Simulation summary

| formula | space group | case | expt. | functional | remark | result |
|---|---|---|---|---|---|---|
| hcp Mg | P63/mmc | +1.5% biaxial strain in the (0001) plane | unstrained Mg (P63/mmc): resistivity 3.94 μΩ cm (single crystal, along c, 300 K); unstrained Mg (hcp, P63/mmc): resistivity 4.5 μΩ cm (in the basal plane, 293 K), electron–phonon coupling constant 0.29 (tunnelling, proximity tunnel effect) | DFT (PBEsol) | - | basal-plane resistivity due to electron-phonon scattering at 300 K 4.226 micro-ohm cm; phonon-limited electrical resistivity ρ_c at 300 K 3.843 micro-ohm cm; λ_ep 0.258; electronic mean free path at T = 300 K 24.61 nm |
| NbVCN | P3m1 | on the lattice of HfNbCN | - | DFT (PBEsol) | - | basal-plane resistivity due to electron-phonon scattering at 300 K 59.68 micro-ohm cm; phonon-limited electrical resistivity ρ_c at 300 K 54.91 micro-ohm cm; λ_ep 0.950; electronic mean free path at T = 300 K 1.903 nm |
| AlB2-type NbB2 | P6/mmm | +1% uniaxial strain along [0001] | unstrained NbB2 (C32, hexagonal, P6/mmm): resistivity 12 μΩ cm; unstrained NbB2 (P6/mmm): resistivity 32 μΩ cm (300 K), electron–phonon coupling constant 0.36 (polycrystal, by McMillan's formula, McMillan formula from calorimetric Tc and Debye temperature) | DFT (PBEsol) | doubtful | basal-plane resistivity due to electron-phonon scattering at 300 K 8.781 micro-ohm cm; phonon-limited electrical resistivity ρ_c at 300 K 8.938 micro-ohm cm; λ_ep 0.702 |
| elemental lithium | Im-3m | +1.6% biaxial strain in the (001) plane, other dimensions held | unstrained Li (bcc, Im-3m): resistivity 8.55 μΩ cm (273 K); unstrained Li (phase not stated): electron–phonon coupling constant 0.25 (point-contact (transport-like) lambda, free-electron model, point-contact spectroscopy) | DFT (PBEsol) | - | basal-plane resistivity due to electron-phonon scattering at 300 K 10.70 micro-ohm cm; phonon-limited electrical resistivity ρ_c at 300 K 11.02 micro-ohm cm; λ_ep 0.435; electronic mean free path at T = 300 K 11.60 nm |
| D022 titanium trialuminide | - | - | TiAl3 (I4/mmm): resistivity 20 μΩ cm (film, approximate value) | DFT (r2SCAN) | - | basal-plane resistivity due to electron-phonon scattering at 300 K 9.252 micro-ohm cm; phonon-limited electrical resistivity ρ_c at 300 K 10.10 micro-ohm cm; λ_ep 0.169; electronic mean free path at T = 300 K 16.02 nm |
| TaTiB2 | P4/mmm | on the lattice of TiTaC2 | - | DFT (PBEsol) | - | basal-plane resistivity due to electron-phonon scattering at 300 K 4.593 micro-ohm cm; phonon-limited electrical resistivity ρ_c at 300 K 4.323 micro-ohm cm; λ_ep 0.247; electronic mean free path at T = 300 K 20.69 nm |
| MoP | P-6m2 | +1.6% uniaxial strain along [0001] | - | DFT (r2SCAN) | - | basal-plane resistivity due to electron-phonon scattering at 300 K 12.98 micro-ohm cm; phonon-limited electrical resistivity ρ_c at 300 K 9.481 micro-ohm cm; λ_ep 0.290; electronic mean free path at T = 300 K 10.41 nm |
| Ag | Fm-3m | -1% biaxial strain in the (001) plane | unstrained Ag (Fm-3m): resistivity 1.62 μΩ cm (300 K, conductivity), electron–phonon coupling constant 0.13 (recommended thermodynamic lambda); unstrained Ag (fcc, Fm-3m): resistivity 1.62 μΩ cm (293 K) | DFT (PBEsol) | - | basal-plane resistivity due to electron-phonon scattering at 300 K 1.615 micro-ohm cm; phonon-limited electrical resistivity ρ_c at 300 K 1.621 micro-ohm cm; λ_ep 0.120; electronic mean free path at T = 300 K 53.23 nm |